Computed values

orthorhombic Pt5Al3 (Cmmm) was studied in r²SCAN, where its formation energy equals -0.95 eV per atom. As measured, Pt5Al3 (Pbam) has a formation enthalpy of -704 kJ/mol (quoted from the de Boer and Pretorius compilations).
Within r²SCAN+rVV10, orthorhombic GaTeCl (Pnnm) is found to have a magnetic moment of 0.00 μB per atom.